Simulation summary

With OFR2, we obtain for MgZrPdGa [F-43m] a volume of 17.3 A^3/atom.

With SCAN+rVV10, we obtain for Pb2TiNbO6 [P4/mmm] (+1% isotropic strain within the (001) plane) a volume of 12.9 A^3/atom.

With PBEsol+DMFT, we obtain for Pd3HgO6 [Cmmm] a largest screened d-shell local moment in the paramagnetic phase of 0.025 μ_B and a largest instantaneous d-shell magnetic moment of 1.128 μ_B.

Calculations on Fr2Mn2BrCl5 [Amm2] (under uniaxial strain of +0.8% in the [100] direction) with r²SCAN (remark: not the ground state) yield a net magnetic moment μ of 1.00 μB/atom.

Calculations on CdSn3O4 [Amm2] (-1% biaxial strain in the (001) plane) with v2-sregTM yield a near-Fermi-level density of states (DOS, window half-width ≈ 0.2 eV) of 0.074 states/eV per atom.

Calculations on Cr3N2 [R-3m] (-2.4% uniaxial deformation along [1-100], cell otherwise fixed) with GGA-PBEsol yield a near-Fermi-level density of states (DOS, window half-width ≈ 0.2 eV) of 0.714 states/eV per atom, a total energy per atom referenced to zero strain of 9.542 meV/atom and a σ_uniaxial (tensile > 0) of -15.54 GPa.

Calculations on ZrCoZn [Cmcm] (under uniaxial strain of -1.6% in the [001] direction) with HSE yield a near-Fermi-level density of states (DOS, window half-width ≈ 0.2 eV) of 0.404 states/eV per atom, a total energy per atom referenced to zero strain of 2.180 meV/atom and a σ_uniaxial (tensile > 0) of -2.883 GPa.

With B1WC, we obtain for K2HgGeSe4 [I-42m] a computed lowest direct band-gap energy E_dir of 2.655 eV.

With vdW-DF-cx, we obtain for Sr2Ag6AlGa3 [P-6m2] a volume of 20.8 A^3/atom.

With r²SCAN, we obtain for ScInN2 [R-3m] (at 9 GPa) a volume of 11.6 A^3/atom.

With LDA+SOC, we obtain for Fr2CsH3 [I4/mmm] a K_0 of 12 GPa.

Calculations on HgZn3Se2Te2 [Cm] with HSE yield an E_f of -0.60 eV atom⁻¹.

Calculations on Sc3IrIn2Al3 [P-62m] with GGA-PBEsol yield a near-Fermi-level density of states (DOS, window half-width ≈ 0.2 eV) of 0.401 states/eV per atom, a G_H of 58.42 GPa, a VRH Young's modulus of 145.3 GPa, a c11 of 153.1 GPa, a c12 of 51.97 GPa and a c13 of 68.50 GPa.

Calculations on Ta2Se [P4/nmm] (+1% biaxial strain in the (001) plane) with r²SCAN yield a computed band gap of 0.00 eV. As measured, unstrained Ta2Se (P4/nmm) has a band gap of 0 eV (a metal, no gap).

With HSE, we obtain for Cs2CaI3Cl [Immm] a computed band gap of 5.13 eV.

Calculations on Cr3Al [Fm-3m] with PBEsol+DMFT yield a largest screened d-shell local moment in the paramagnetic phase of 1.522 μ_B, a largest instantaneous d-shell magnetic moment of 2.584 μ_B and a m*/m_band of 2.885.

Calculations on NaInI4 [I-4] with MACE-MPA-0 (machine-learned potential) yield a G_H of 2.25 GPa, a VRH Young's modulus of 5.83 GPa, a c11 of 5.96 GPa, a c12 of 3.01 GPa, a c13 of 4.29 GPa and a c33 of 9.88 GPa.

Calculations on RbSiH2 [C2] (+1% biaxial strain in the (100) plane) with r²SCAN yield a total energy per atom referenced to zero strain of 0.291 meV/atom and a mean in-plane stress σ_∥ (positive = tensile) of 0.184 GPa.

Calculations on MgZn6Se7 [R3m] with GGA-PBEsol yield an electron band mass of 0.10 mₑ.

With HSE, we obtain for BaSr3AsBiO [I4mm] a computed band gap of 1.42 eV.

With r²SCAN, we obtain for Ru2CuAl [P4/mmm] (remark: doubtful) an average Fermi velocity of 3.975 10⁵ m/s.

With HSE, we obtain for AlTiZnGa [Pmmm] a near-Fermi-level density of states (DOS, window half-width ≈ 0.2 eV) of 0.231 states/eV per atom, an average Fermi velocity of 8.112 10⁵ m/s, a G_H of 82.42 GPa, a VRH Young's modulus of 199.6 GPa, a Hill-averaged Poisson ratio of 0.211 and a speed of sound (longitudinal, polycrystalline) of 6.229 km s⁻¹.

Calculations on Y3Ag4InO8 [R-3m] with HSE yield a computed lowest direct band-gap energy E_dir of 3.231 eV.

Calculations on BeMn4Se2Te3 [Cm] (using the BeCd4Se2Te3 cell parameters) with HSE yield a maximum site-projected spin moment of 4.702 μ_B.

With GGA-PBEsol, we obtain for NaCa4B3N6 [Im-3m] a lowest q = 0 optical phonon frequency ν_opt (minus sign if imaginary) of 113.7 cm⁻¹, a ⟨ε_∞⟩ of 4.374, a long-wavelength index of refraction (isotropic average) of 2.091 and a signed birefringence (n_ε − n_ω) of 0.000.

Calculations on eta-AuSn4 [Ccce] (+0.8% isotropic strain within the (001) plane) with MACE-MPA-0 (machine-learned potential) (remark: without LO-TO splitting) yield a highest phonon wavenumber at q = 0 (without LO–TO splitting) of 119 cm⁻¹.

With HSE, we obtain for SiSn [P-6m2] (+0.8% biaxial strain in the (0001) plane) a lattice constant a of 4.260 Å, a c-axis length of 6.961 Å, a ρ_calc of 4.455 g cm⁻³, a mean nearest-neighbour (NN) spacing of 2.491 Å, a shortest Si–neighbor distance in the first coordination shell of 2.372 Å and a longest Si–X distance (X = first-shell neighbor) of 2.611 Å.

With r2SCAN+SOC, we obtain for Mo3Pb [Pm-3n] an E_f of 0.42 eV atom⁻¹.

With GGA-PBEsol, we obtain for Au2InPdSb2 [R3m] an E_f of -0.08 eV atom⁻¹.

With r²SCAN, we obtain for ordered Ge0.2Si0.8 [R-3m] a volume of 20.6 A^3/atom.

With r²SCAN, we obtain for MgHgZnSe3 [P3m1] a lowest q = 0 optical phonon frequency ν_opt (minus sign if imaginary) of 27.89 cm⁻¹.

Calculations on NaY2AgSe4 [P2/m] with r²SCAN yield a lowest q = 0 optical phonon frequency ν_opt (minus sign if imaginary) of 27.14 cm⁻¹.